Computed values

## ordered Bi$_{2}$Se$_{0.5}$Te$_{2.5}$, freestanding sheet, uniaxial ε = -1% along the shortest lattice translation
PBEsol+D3 results
remark: doubtful: the k-points may have missed a band edge, or a crossing of bands
calculated energy band gap: 0.97 eV

## ordered PbHf$_{0.5}$Ti$_{0.5}$O$_{3}$ (space group P4mm, No. 99)
PBEsol0 results
calculated minimum direct band gap: 4.810 eV

## BaMnSb2 (space group I4/mmm), +1.5% uniaxial strain along [110]
DFT (PBEsol) results
maximum site-projected spin moment: 3.636 μB
strain energy: 1.440 meV atom⁻¹
uniaxial normal stress (compression negative): 1.056 GPa
lab value: BaMnSb2 (I4/mmm): ordered moment 3.95 μB (for Mn, at 4 K, by neutron diffraction, on a single crystal)

## InGa$_{2}$BN$_{4}$ (space group Pm, No. 6)
PET-OMAD-S (machine-learned potential) results
formation enthalpy: -0.35 eV atom⁻¹

## rock-salt ZrN
rSCAN results
K$_{0}$: 266 GPa
lab value: bulk modulus 248 GPa

## hafnium tungsten nitride HfWN$_{2}$ (space group P-6m2, No. 187)
DFT (PBEsol) results
N(E) within ~0.2 eV of E$_{F}$: 0.332 states/eV per atom
⟨v$_{F}$⟩: 2.747 10⁵ m/s
G$_{Hill}$: 165.8 GPa
Hill Young's modulus E$_{H}$: 424.4 GPa
elastic modulus C$_{11}$: 578.4 GPa
elastic modulus C$_{12}$: 208.7 GPa

## La$_{2}$SrP$_{2}$Cl$_{2}$ (space group Cc, No. 9), biaxially strained by +1% in the (001) plane, cell otherwise fixed
DFT (PBEsol) results
strain energy: 1.232 meV atom⁻¹
mean biaxial stress (tension positive): 0.865 GPa

## Cu2HgTiS4 (space group I-42m)
DFT (PBEsol) results
remark: doubtful
hole effective mass (harmonic mean over directions): 0.815 mₑ

## Sc$_{2}$BN$_{3}$ (space group P3m1, No. 156)
r2SCAN meta-GGA results
atomic volume: 11.9 Å³ per atom

## CdMg$_{2}$Ge$_{3}$O$_{6}$ (space group Cm, No. 8)
PBE0@PBE results
calculated minimum direct band gap: 3.583 eV

## potassium lanthanum chromium oxide KLaCr$_{2}$O$_{6}$ (space group P4/mmm, No. 123), pressure: 2 GPa
DFT (PBE) results
magnetic moment: 0.40 μ_B/atom

## Y2Mn2N3Cl3 (space group P-6m2)
PET-OMat-S (machine-learned potential) results
G$_{Hill}$: 19.74 GPa
Hill Young's modulus E$_{H}$: 52.20 GPa
elastic modulus C$_{11}$: 123.3 GPa
elastic modulus C$_{12}$: 81.19 GPa
elastic modulus C$_{13}$: 15.20 GPa
elastic modulus C$_{33}$: 50.03 GPa